Simulation summary

With MEAM (force field), we obtain for CoAl (R-3m) (-1% biaxial strain in the (0001) plane) a volume of 13.2 Å³/atom.
With LDA, we obtain for rock-salt LaS (#225) a volume of 24.0 Å³/atom. Experiment gives it a volume of 24.24 Å³/atom (diffraction).
With PBEsol, we obtain for VO2(B) a volume of 11.1 Å³/atom. Experiment gives it a volume of 11.42 Å³/atom (diffraction).
With PBE, we obtain for Cs4BaBr6 (#167) (uniaxially strained by +1.2% along [11-20]) a volume of 47.9 Å³/atom.
Calculations on In2SeS (#62) with r2SCAN+D3(BJ) yield a volume of 28.2 Å³/atom.
With PET-OMAD-S (machine-learned potential), we obtain for Li2ClBr (#38) a volume of 19.5 Å³/atom.
With PET-OMat-S (machine-learned potential), we obtain for AgInTe2 (R-3m) a volume of 27.7 Å³/atom. As measured, AgInTe2 (I-42d) has a volume of 33.02 Å³/atom (diffraction).
With PBEsol, we obtain for HgCu3S4 (#6) (pressure: 4.5 GPa) a volume of 17.7 Å³/atom.
Calculations on SnSi2 (#225) with r2SCAN yield a volume of 23.0 Å³/atom.
Calculations on Ru (#225) with r2SCAN yield a volume of 13.6 Å³/atom. Experimentally, Ru (P63/mmc) has a volume of 13.55 Å³/atom (diffraction).
Calculations on AlB2-type NbB2 (P6/mmm) with r2SCAN yield a volume of 9.2 Å³/atom.
Calculations on Ga2AlAs3 (Imm2) (+1% biaxial strain in the (001) plane) with PBEsol yield a volume of 23.0 Å³/atom.
Calculations on Mg2ZnO3 (#156) (P3m1-ordered, unlike-pair fraction 17%) with MACE-MPA-0 (machine-learned potential) yield a volume of 12.2 Å³/atom.
Calculations on ScBi2AlO6 (#146) with SevenNet-l3i5 (machine-learned potential) yield a volume of 13.4 Å³/atom.
Calculations on WReO6 (#123) (under biaxial strain of -2.4% in the (001) plane) with PBEsol yield a volume of 13.0 Å³/atom.
Calculations on Ga5NP4 (#160) with GFN1-xTB (tight binding) yield a volume of 20.7 Å³/atom.
Calculations on In3GaN4 (#6) (under biaxial strain of -0.75% in the (001) plane) with CHGNet 0.3.0+D3(BJ) (machine-learned potential) yield a volume of 14.4 Å³/atom.
Calculations on YNbCS (#160) with PBEsol yield a volume of 15.3 Å³/atom.
Calculations on Sb2STe2 (R3m) (+0.5% biaxial strain in the (0001) plane) with PET-MAD-S 1.6+D3(BJ) (machine-learned potential) yield a volume of 29.7 Å³/atom.
Calculations on Pb4Ge3Sn (#156) with BLYP yield a volume of 37.9 Å³/atom.
Calculations on β-tin Si (I41/amd) with r2SCAN yield a volume of 15.2 Å³/atom. In the lab, Si (Fd-3m) shows a volume of 20.02 Å³/atom (298 K, diffraction).
With PBEsol, we obtain for Au4CoIn2Sn (#25) a volume of 19.0 Å³/atom.
Calculations on Ba4HfO6 (#167) with SevenNet-0 (machine-learned potential) yield a volume of 19.0 Å³/atom.
With PBE, we obtain for WMoAl10 (#149) (pressure: 12 GPa) a volume of 14.2 Å³/atom.
Calculations on Si4GeC3 (P-43m) (-3% biaxial strain in the (110) plane) with SevenNet-0 (machine-learned potential) yield a volume of 12.3 Å³/atom.
Calculations on TiW2NbSi4 (#25) (uniaxially strained by +1% along [010]) with PBEsol yield a volume of 14.7 Å³/atom.
Calculations on HfZr2TiO8 (#38) with PBEsol yield a volume of 10.7 Å³/atom.
With PBEsol, we obtain for TaW2Re (F-43m) a volume of 15.8 Å³/atom.
Calculations on CoNiGeSi (#6) (uniaxially strained by -2.4% along [100]) with RPBE yield a volume of 13.1 Å³/atom.
Calculations on Ti5Nb2C3N4 (#160) with GFN1-xTB (tight binding) yield a volume of 8.8 Å³/atom.
Calculations on HfSnTe4 (#82) (under biaxial strain of -1.2% in the (001) plane) with PBE yield a volume of 40.4 Å³/atom.
With PET-OMat-S (machine-learned potential), we obtain for Zr2SiN4 (#74) a volume of 12.0 Å³/atom.